Formula  Symmetry  System  Theory  Calculated direct band gap [eV]  experimental value
ScGa₂InN₄  Pmm2  -  r2SCAN  1.665  -
wurtzite BeO  P63mc  -3.6% uniaxial strain along [1-100]  MS1  8.538  unstrained BeO (wurtzite, P63mc): band gap 10.6 eV
BaPbO2  P4/mmm  on the lattice of BaCaO2  PBEsol  0.364  -
Ti₃S₅Te  P31m  on the lattice of Hf3S5Te  LAK  0.624  -